DFT results

| Compound | Symmetry | Case | Functional | Remark | Result | lab value |
|---|---|---|---|---|---|---|
| cubic AgBC4N4 | No. 215 | uniaxial strain ε = +2.25% along [111] | r²SCAN | - | length of lattice vector a 5.747 Å; mass density 1.950 g/cc; mean nearest-neighbor separation 1.301 Å; shortest N–neighbor distance in the first coordination shell 1.151 Å; longest N–neighbour distance in the first coordination sphere 1.151 Å; average lateral strain -1.043 % | unstrained AgBC4N4 (cubic, P-43m): a = 5.732 Å, density = 1.964 g/cm³ (X-ray density) |
| AsP | P-3m1 | at 2 GPa | r²SCAN+D3(BJ) | - | length of lattice vector a 3.411 Å; unit-cell edge length c 8.232 Å; mass density 4.241 g/cc; mean nearest-neighbor separation 2.358 Å; shortest P–neighbor distance in the first coordination shell 2.358 Å; longest P–neighbour distance in the first coordination sphere 2.358 Å | - |
| CoSnF6 | R-3 | - | r²SCAN | doubtful: two programs disagree under PBEsol | length of lattice vector a 5.170 Å | a = 5.211, c = 13.933 Å |
| Pt2CuAl | P4/mmm | - | r²SCAN | - | length of lattice vector a 3.972 Å; unit-cell edge length c 3.489 Å; mass density 14.50 g/cc; mean nearest-neighbor separation 2.643 Å | - |
| Ga3Al3As2Sb4 | P3m1 | - | r²SCAN | - | length of lattice vector a 4.235 Å; unit-cell edge length c 20.97 Å; mass density 4.724 g/cc; mean nearest-neighbor separation 2.564 Å | - |
| tetragonal ScPtAu | No. 107 | - | r²SCAN | - | length of lattice vector a 3.477 Å; unit-cell edge length c 8.780 Å; mass density 13.68 g/cc; mean nearest-neighbor separation 2.800 Å | - |
| trigonal Na2LiRhH6 | No. 164 | - | HSE06 | - | length of lattice vector a 5.204 Å; unit-cell edge length c 4.964 Å; mass density 2.309 g/cc; mean nearest-neighbor separation 1.836 Å; shortest Na–neighbor distance in the first coordination shell 2.380 Å; longest Na–neighbour distance in the first coordination sphere 2.623 Å | - |
| Ba3SiSe5 | I4/mcm | - | r²SCAN | - | length of lattice vector a 8.800 Å; unit-cell edge length c 14.19 Å; mass density 5.047 g/cc; mean nearest-neighbor separation 2.733 Å | Ba3SiSe5 (orthorhombic, Pnma): density = 5.035 g/cm³ (calculated from X-ray cell) |
| trigonal CaScAu2Ga2 | No. 164 | - | r²SCAN | - | length of lattice vector a 4.473 Å; unit-cell edge length c 6.968 Å; mass density 8.505 g/cc; mean nearest-neighbor separation 2.761 Å; shortest Sc–neighbor distance in the first coordination shell 2.960 Å; longest Sc–neighbour distance in the first coordination sphere 2.971 Å | - |
| rhombohedral ordered Cd0.8Zn0.2S | No. 160 | - | r²SCAN | - | length of lattice vector a 4.078 Å; unit-cell edge length c 50.37 Å; mass density 4.637 g/cc; mean nearest-neighbor separation 2.479 Å | - |
| monoclinic Ga4Al3N5P2 | No. 8 | - | r²SCAN | - | length of lattice vector a 24.47 Å; cell parameter along the b axis 3.344 Å; unit-cell edge length c 4.619 Å; mass density 4.397 g/cc; mean nearest-neighbor separation 1.973 Å; interaxial angle β in the conventional cell 100.7 deg | - |
| rhombohedral Mg3Ga2O6 | No. 160 | biaxial ε∥ = -0.8%, (0001) plane | r²SCAN | - | length of lattice vector a 3.190 Å; unit-cell edge length c 40.92 Å; mass density 4.260 g/cc; mean nearest-neighbor separation 1.942 Å; shortest Mg–neighbor distance in the first coordination shell 1.937 Å; longest Mg–neighbour distance in the first coordination sphere 1.972 Å | - |
| CdHg3Te4 | Amm2 | - | r²SCAN | - | length of lattice vector a 4.651 Å; cell parameter along the b axis 9.294 Å; unit-cell edge length c 13.12 Å; mass density 7.169 g/cc; mean nearest-neighbor separation 2.843 Å | - |
| trigonal Mg5ZnS2Te4 | No. 156 | - | HSE06 | - | length of lattice vector a 4.335 Å; unit-cell edge length c 21.43 Å; mass density 3.627 g/cc; mean nearest-neighbor separation 2.589 Å; shortest S–neighbor distance in the first coordination shell 2.348 Å; longest S–neighbour distance in the first coordination sphere 2.582 Å | - |
| monoclinic IrSbP | No. 14 | biaxial ε∥ = +1.5%, (001) plane | r²SCAN | - | length of lattice vector a 6.339 Å; cell parameter along the b axis 6.285 Å; unit-cell edge length c 6.242 Å; mass density 10.01 g/cc; mean nearest-neighbor separation 2.439 Å; shortest P–neighbor distance in the first coordination shell 2.367 Å | - |
| monoclinic La4TeSe3At4 | No. 8 | - | r²SCAN+D3(BJ) | - | length of lattice vector a 22.79 Å; cell parameter along the b axis 4.937 Å; unit-cell edge length c 8.625 Å; mass density 6.070 g/cc; mean nearest-neighbor separation 3.134 Å; interaxial angle β in the conventional cell 97.17 deg | - |
| Mg3Mn2HgS6 | P3m1 | - | HSE06 | not the ground state | length of lattice vector a 4.061 Å; unit-cell edge length c 19.53 Å; mass density 3.428 g/cc; mean nearest-neighbor separation 2.460 Å | - |
| rhombohedral GaSF | No. 160 | at p = 6 GPa | HSE06+D3 | - | length of lattice vector a 3.563 Å; unit-cell edge length c 13.95 Å; mass density 3.923 g/cc; mean nearest-neighbor separation 1.921 Å; shortest Ga–neighbor distance in the first coordination shell 1.757 Å; longest Ga–neighbour distance in the first coordination sphere 1.757 Å | - |
| tetragonal RbCuS | No. 139 | initial symmetry I4/mmm | r²SCAN | - | length of lattice vector a 10.89 Å; unit-cell edge length c 6.644 Å; mass density 3.053 g/cc; mean nearest-neighbor separation 2.521 Å; shortest Cu–X distance (X any atom) 2.131 Å | - |
| L10 VIr | No. 123 | - | r²SCAN | - | length of lattice vector a 2.738 Å; unit-cell edge length c 3.640 Å; mass density 14.80 g/cc; mean nearest-neighbor separation 2.657 Å; shortest Ir–neighbor distance in the first coordination shell 2.657 Å; longest Ir–neighbour distance in the first coordination sphere 2.738 Å | a = 2.74, c = 3.68 Å (tetragonally distorted CsCl type) |
| NbRh2Hg | I4/mmm | - | r²SCAN | - | length of lattice vector a 4.146 Å; unit-cell edge length c 7.415 Å; mass density 13.01 g/cc; mean nearest-neighbor separation 2.781 Å; shortest Nb–neighbor distance in the first coordination shell 2.781 Å; longest Nb–neighbour distance in the first coordination sphere 2.932 Å | - |
| CuPtSb | F-43m | - | r²SCAN | - | length of lattice vector a 6.094 Å; mass density 11.16 g/cc; mean nearest-neighbor separation 2.639 Å | - |
| trigonal ZnNbF6 | No. 149 | biaxial ε∥ = +0.8%, (0001) plane | r²SCAN | - | length of lattice vector a 4.998 Å; unit-cell edge length c 4.767 Å; mass density 4.385 g/cc; mean nearest-neighbor separation 1.991 Å; shortest Nb–neighbor distance in the first coordination shell 1.986 Å; longest Nb–neighbour distance in the first coordination sphere 1.986 Å | - |
| CdSn2I6 | C2/m | +0.5% uniaxial strain along [100] | r²SCAN+rVV10 | - | length of lattice vector a 16.11 Å; cell parameter along the b axis 4.379 Å; unit-cell edge length c 10.35 Å; mass density 5.210 g/cc; mean nearest-neighbor separation 3.079 Å; shortest Cd–neighbor distance in the first coordination shell 3.006 Å | - |
| orthorhombic In3AlAs3Sb | No. 25 | - | HSE06 | - | length of lattice vector a 4.316 Å; cell parameter along the b axis 8.659 Å; unit-cell edge length c 6.078 Å; mass density 5.248 g/cc; mean nearest-neighbor separation 2.588 Å; shortest As–neighbor distance in the first coordination shell 2.485 Å | - |
| orthorhombic RbCa2Cl5 | No. 71 | at p = 4.5 GPa | r²SCAN | - | length of lattice vector a 4.010 Å; cell parameter along the b axis 6.824 Å; unit-cell edge length c 14.07 Å; mass density 2.957 g/cc; mean nearest-neighbor separation 2.771 Å; shortest Rb–neighbor distance in the first coordination shell 3.349 Å | - |
| SrCa3O4 | Pm-3m | - | r²SCAN | - | length of lattice vector a 4.901 Å; mass density 3.834 g/cc; mean nearest-neighbor separation 2.451 Å; shortest Sr–neighbor distance in the first coordination shell 2.451 Å; longest Sr–neighbour distance in the first coordination sphere 2.451 Å | - |
| TiTa2Nb3 | P4/mmm | - | r²SCAN | - | length of lattice vector a 3.300 Å; unit-cell edge length c 9.838 Å; mass density 10.67 g/cc; mean nearest-neighbor separation 2.842 Å; shortest Nb–neighbor distance in the first coordination shell 2.832 Å; longest Nb–neighbour distance in the first coordination sphere 2.866 Å | - |
| hexagonal ordered Hf0.5Zr0.5N | No. 194 | - | GGA-PBEsol | - | length of lattice vector a 3.172 Å; unit-cell edge length c 10.67 Å; mass density 10.63 g/cc; mean nearest-neighbor separation 2.243 Å | - |
| trigonal HfZrSe3Te | No. 156 | - | r²SCAN+rVV10 | - | length of lattice vector a 3.821 Å; unit-cell edge length c 12.70 Å; mass density 6.559 g/cc; mean nearest-neighbor separation 2.715 Å; shortest Se–neighbor distance in the first coordination shell 2.657 Å; longest Se–neighbour distance in the first coordination sphere 2.700 Å | - |
| MgNiP | P-6m2 | - | GGA-PBEsol | - | length of lattice vector a 3.735 Å; unit-cell edge length c 3.614 Å; mass density 4.335 g/cc; mean nearest-neighbor separation 2.375 Å | - |
| tetragonal ordered Ba0.5Sr1.5Zn | No. 99 | uniaxial strain ε = +2% along [001] | r²SCAN | - | length of lattice vector a 3.984 Å; unit-cell edge length c 14.89 Å; mass density 3.730 g/cc; mean nearest-neighbor separation 3.390 Å; shortest Sr–neighbor distance in the first coordination shell 3.356 Å; longest Sr–neighbour distance in the first coordination sphere 4.500 Å | - |